1. BaHfP2 in C2/m: MS0 electronic DOS in a window of about ±0.4 eV centered on the Fermi energy 0.138 states/eV per atom
2. ilmenite-type nickel titanium trioxide: DFT-HSE06 theoretical electronic band gap 3.9 eV
3. Cs2WBr6 in Fm-3m: DFT-r2SCAN unit-cell parameter a 10.77 Å, ρ_calc 4.943 g cm⁻³, average nearest-neighbor distance ⟨d_NN⟩ 2.819 Å, minimum interatomic distance 2.536 Å; vs experiment: a = 10.733 Å (diffraction)
4. CoNiCu3 in R3m, (11-20) surface, 5.0 Å film: HISS (remark: doubtful: it includes the strain energy of another functional's geometry) surface energy σ 1.4 J/m^2
5. Ga3AlN2As2 in Cm, neutral Al interstitial, 32-atom cell: DFT-r2SCAN electronic DOS in a window of about ±0.4 eV centered on the Fermi energy 0.118 states/eV per atom
6. Zr2Se in P63/mmc, #194, Te_Se, 1 out of 8: DFT-PBEsol electronic DOS in a window of about ±0.4 eV centered on the Fermi energy 0.591 states/eV per atom
7. chalcopyrite cadmium germanium diphosphide, Bi_Ge, 1 out of 10: PBEsol0 theoretical highest occupied to lowest unoccupied eigenvalue gap 0.999 eV, total spin magnetic moment of the cell 1 Bohr magnetons, highest spin moment of any atom 0.127 Bohr magnetons
8. ZnHgGe2P3As in P1, #1: DFT (LDA) volume 21 Å³/atom
9. ordered GaP0.2Sb0.8 in Imm2, #44, (100) facet, thickness t = 8.5 Å: HLE17 electron affinity 4.7 eV
10. CrF5 (chromium(V) fluoride) in Pbcm, #57, Cl_F (site 3 of 4), 1 out of 20: DFT-HSE06 (remark: doubtful) theoretical widest gap in the density of states around E_F 1.986 eV
11. CaLa2HfO6 in P21/c, #14: DFT-PBEsol theoretical widest gap in the density of states around E_F 4.374 eV, theoretical highest occupied to lowest unoccupied eigenvalue gap 4.374 eV
12. Ba8AuAg3 in R-3m, #166, V_Ba^{×} (next to 3 Ag), simulation box of 24 atoms: mBEEF electronic DOS in a window of about ±0.4 eV centered on the Fermi energy 1.102 states/eV per atom
13. TiCrAl6 in P4/mmm, #123, V_Ti^{×}, 32 atoms per supercell, pure elements as reference: DFT-HSE06 (remark: doubtful: it includes the strain energy of another functional's geometry) defect formation energy 2.6 eV
14. Pd3RhNi4As2P2 in I4mm: DFT-r2SCAN bulk elastic modulus 177 GPa
15. powellite (calcium molybdenum oxide), Co_Ca, Co doping level: 10%: DFT-r2SCAN total spin magnetic moment of the cell 3 Bohr magnetons, highest spin moment of any atom 2.679 Bohr magnetons
16. Hg3S2F2 in I213, #199, V_Hg^{×}, simulation box of 28 atoms: r2SCAN+rVV10 (remark: doubtful: the cell, or its vacuum, may be too small for this result) theoretical widest gap in the density of states around E_F 2.225 eV, theoretical highest occupied to lowest unoccupied eigenvalue gap 2.225 eV
17. CsNa2Li3Bi2 in P3m1, #156: PET-MAD-S 1.6+D3(BJ) (machine-learned potential) volume 31 Å³/atom
18. MgZr2Sn in I4/mmm, #139, Zr_Mg^{×}, simulation box of 36 atoms: DFT-r2SCAN electronic DOS in a window of about ±0.4 eV centered on the Fermi energy 0.633 states/eV per atom
19. CaPd6Cu6 in C2/m, neutral Pd vacancy (site 1 of 3), 26-atom cell: DFT-PBEsol electronic DOS in a window of about ±0.4 eV centered on the Fermi energy 0.401 states/eV per atom
20. NiCuIn4 in P4/mmm, #123, (101) facet, thickness t = 14.3 Å: DFT-PBEsol (remark: doubtful) electronic DOS in a window of about ±0.2 eV centered on the Fermi energy 0.470 states/eV per atom
21. CoCu5Al4 in C2/m, #12: WC electronic DOS in a window of about ±0.4 eV centered on the Fermi energy 0.504 states/eV per atom, spin polarization near the Fermi level -32.20 %, highest spin moment of any atom 0.975 Bohr magnetons
22. Zr6C3N2 in C2/m, #12: DFT-PBEsol (remark: without LO-TO splitting) highest Γ-point phonon frequency 644 1/cm
23. Ti4AgZn in P4/mmm, #123: DFT-PBEsol electronic DOS in a window of about ±0.4 eV centered on the Fermi energy 0.832 states/eV per atom, Voigt–Reuss–Hill shear modulus 53.51 GPa, E_VRH 140.4 GPa, elastic constant C11 198.2 GPa, elastic constant C12 57.56 GPa, elastic constant C13 115.7 GPa
24. Y6Ga2Al in P-62m, #189, (10-10) facet, thickness t = 13.5 Å: DFT-r2SCAN theoretical electronic band gap 0.0 eV